Simulation summary

Within r2SCAN+rVV10, the (001) surface plane of CaHLa4N4 (I4/m) is found to have a γ_surf of 0.8 J/m2.
BaIn2La5 (P4/mmm) was studied in r2SCAN+rVV10, where its formation energy from the elements equals -0.3 eV atom⁻¹.
Within BEEF-vdW, Ga2PPd6 (P-62m) is found to have a density of 9.78 g/cc and a density of states at the Fermi energy of 0.36 per eV per atom.
Within r²SCAN, ordered RhSn0.5Ge0.5 (P21/c) is found to have a V/N of 17 Å3/atom.
Ge-doped Si(001) with +1.5% applied strain in Cl ambient (Δμ_Cl = −0.04 eV) was studied in r²SCAN, where its surface energy σ equals 0.417 J/m2, its separation from the nearest phase boundary equals 0.97 eV and its ΔE_seg equals -0.0355 eV.
Within r²SCAN, LaMg4Pr (P4/nmm) (remark: 4f moments left out; the magnetic order is undecided) is found to have a magnetic moment per atom of 0.0 Bohr magnetons per atom.
Cs3Pb10Rh6 (R-3m) was studied in GGA-PBE, where its formation energy from the elements equals -0.1 eV atom⁻¹.
CsBeBN2 (P1) was studied in r2SCAN+rVV10, where its magnetic moment per atom equals 0.0 Bohr magnetons per atom.
WS2: monolayer WS2 with 3 W removed, structure 33519e was studied in our DFT code (PBEsol), where its energy relative to the initial configuration equals -0.98 eV.
Within r²SCAN, TiW2Os3N2 (P-3m1) is found to have a calculated energy gap of 0.0 eV.
Ag(100)|NiO|MgO at −0.5% strain was studied in our DFT code (PBE), where its workfunction equals 3.53 eV, its E_order equals 149 meV, its 2D stress of the film equals 1.51 N/m and its W_sep equals 0.846 J/m2.
Within HSE06 defect energies in mass action, 4H-SiC, doped with 10^19.4 cm⁻³ Al, grown at 2200 °C with anion share 0.9 and 10^−1 bar of hydrogen (remark: hydrogen from H2 or its compound with the anion, whichever gives it the lower chemical potential) is found to have a log10 hole carrier concentration (cm-3) of 18.21 and a supersaturation (μ − μ_sat) of -0.805 eV.
Within r²SCAN, Ru: the Ru(0001) surface with 1 F and 2 Ru added, structure 92f9d5 is found to have an energy relative to the initial configuration of -0.78 eV.
TbNiC2 (Amm2) was studied in r²SCAN (remark: 4f moments left out), where its magnetic moment per atom equals 0.0 Bohr magnetons per atom.
CuGaSe2 doped to 10^18.7 cm⁻³ with zinc and prepared at a growth temperature of 800 °C, a copper share of 1 and an anion share of 1 was studied in VASP (PBEsol), where its log10 hole carrier concentration (cm-3) equals 20.99, its acceptor ionization energy equals 0.0408 eV, its log10(compensating charge concentration [cm^-3]) equals 19.53 and its supersaturation (μ − μ_sat) equals -0.667 eV.
Within r2SCAN+rVV10, LaScS3 (Pnma) is found to have a magnetic moment per atom of 0.0 Bohr magnetons per atom.
Within r²SCAN, GeMgRh2 (Fm-3m) is found to have a V/N of 14 Å3/atom.
Cl6CsSnTl (F-43m) was studied in HSE, where its calculated energy gap equals 3.8 eV.
Within r²SCAN, the (11-21) surface plane of HfIrSn (P-62m) is found to have a γ_surf of 1.4 J/m2.
Within HSE, Rb3Sb2Cl9 (P-3m1) is found to have a calculated smallest direct gap of 2.91 eV.
Na3S4Sb (Cmc21) was studied in r²SCAN, where its V/N equals 23 Å3/atom. When Na3S4Sb (P-421c) is measured, the volume is 23.39 Å³/atom (diffraction).
Within HSE06+D3, Bi2Br3Cl3 (P3) is found to have a V/N of 28 Å3/atom.
Within r2SCAN+rVV10, the (10-10) surface of Ba3MgSe2S3 (P63/mcm) is found to have a γ_surf of 0.5 J/m2.
Within r²SCAN, NOP (Cc) is found to have a magnetic moment per atom of 0.0 Bohr magnetons per atom.
H6PdRb2 (Fm-3m) was studied in r²SCAN, where its V/N equals 17 Å3/atom.
Within r²SCAN, BiBr4O4Y3 (Pmm2) is found to have a density of 5.59 g/cc, a ΔE vs. competing phases of -5 meV per atom and a cohesive energy of the solid of 5.34 eV atom⁻¹.
LaN2 (I4/mcm) was studied in GGA-PBE, where its formation energy from the elements equals -0.4 eV atom⁻¹.
ordered SrZr0.2Ti0.8O3 (R-3m) was studied in r2SCAN+rVV10, where its density equals 5.20 g/cc, its ΔE vs. competing phases equals 16 meV per atom and its cohesive energy of the solid equals 6.66 eV atom⁻¹.
The (110) surface plane of In7Pt3 (Im-3m) (same facet, different termination) was studied in GGA-PBE, where its γ_surf equals 0.8 J/m2.
Within r²SCAN, the (001) surface plane of AcIr4Lu3 (P4/mmm) is found to have a γ_surf of 0.7 J/m2.
Within r2SCAN+U ΔSCF, scaled to measurement, Ba2Br5Cs (P21/c) is found to have an estimated lowest Eu²⁺ 4f→5d absorption energy of 3.08 eV.
Cs2O6TaV (P21) was studied in HSE, where its calculated energy gap equals 5.0 eV.